crystal & space group & case & functional & remark & result & observed \\
\hline
hexagonal Ba1 Be3 O4 & P-62c, #190 & - & r2SCAN & - & theoretical lowest direct bandgap 4.866 eV & - \\
cubic Ir4 Ta1 Ti1 & F-43m, #216 & - & r²SCAN+SOC & - & DOS near EF (about ±0.2 eV) 1.111 states/eV per atom & - \\
monoclinic Hg1 S4 Zn3 & Pm, #6 & +3% equibiaxial strain in (010), other strain components zero & HSE06@PBE & - & theoretical lowest direct bandgap 1.854 eV & - \\
tetragonal La1 Pd2 Sb2 & P4/nmm, #129 & (100) plane strained biaxially by -1% & r2SCAN & - & c 10.31 Å; density 8.675 g cm⁻³; nearest-neighbor distance averaged over all atoms 2.783 Å; minimum first-shell coordination distance d_min of Sb 2.594 Å; maximum first-shell Sb–neighbour separation r_max 2.697 Å; strain along the (100) plane normal 1.226 % & unstrained La1 Pd2 Sb2 (CaBe2Ge2 type, P4/nmm): a = 4.568, c = 10.266 Å (polycrystal, x-ray diffraction) \\
rhombohedral graphite (carbon) & - & (0001) plane strained biaxially by -0.75% & rev-vdW-DF2 & doubtful: the gap is so narrow that the bands may be crossed or inverted & theoretical band gap 0.04 eV & unstrained C (diamond, Fd-3m): band gap = 5.4 eV (300 K) \\
rhombohedral Al1 S3 V1 & R32, #155 & - & PBEsol & - & heat of formation -0.99 eV/atom & - \\
IrTe2 & P-3m1 & - & optB88-vdW & - & DOS near EF (about ±0.2 eV) 0.583 states/eV per atom; Fermi-surface average of vF 5.942 10⁵ m/s & - \\
hexagonal zinc monoxide & P63/mmc, #194 & - & PBEsol+D3(BJ) & - & average volume per atom 13.1 Å3/atom & ZnO (P63mc): volume = 11.90 Å³/atom (293 K, diffraction) \\
epsilon-diindium trisulfide & - & (0001) plane strained biaxially by +1.6% & GW (G0W0@PBE) & doubtful: the step to a band edge, which was taken from another method's bands, may not hold here & theoretical band gap 0.55 eV & unstrained In2S3 (β, I41/amd): band gap = 2.0 eV (direct) \\
rhombohedral Ga1 In1 N2 & R3m, #160 & at 1 GPa & r²SCAN+rVV10 & - & theoretical lowest direct bandgap 0.522 eV & In0.5Ga0.5N (alloy, wurtzite, P63mc): band gap = 1.75 eV (film, 295 K, optical absorption) \\
α-anhydrous beryllium sulfate & - & [110] axis strained uniaxially by -1% & PBEsol & - & theoretical lowest direct bandgap 7.181 eV & - \\
cubic dicobalt silicide & Fm-3m, #225 & ferromagnetic (110) planes stacked antiferromagnetically & r2SCAN & doubtful & DOS near EF (about ±0.4 eV) 1.156 states/eV per atom & - \\
Zn2STe & P3m1 & - & PET-OMat-S (machine-learned potential) & - & average volume per atom 24.8 Å3/atom & - \\
Heusler MnAu2Al & - & - & PBE & - & DOS near EF (about ±0.2 eV) 0.409 states/eV per atom; Fermi-surface average of vF 7.930 10⁵ m/s; spin polarization around the Fermi energy -28.23 %; largest local spin magnetic moment μ_spin 3.773 μ_B & - \\
TaVC & P3m1 & - & PET-OMat-S (machine-learned potential) & - & GH 94.80 GPa; E_VRH 248.8 GPa; single-crystal elastic constant C11 402.4 GPa; single-crystal elastic constant C12 122.9 GPa; single-crystal elastic constant C13 134.9 GPa; single-crystal elastic constant C33 397.5 GPa & - \\
HfTiVN3 & I4mm & +2.4% biaxial strain in the (001) plane & PET-OMat-S (machine-learned potential) & - & average volume per atom 10.6 Å3/atom & - \\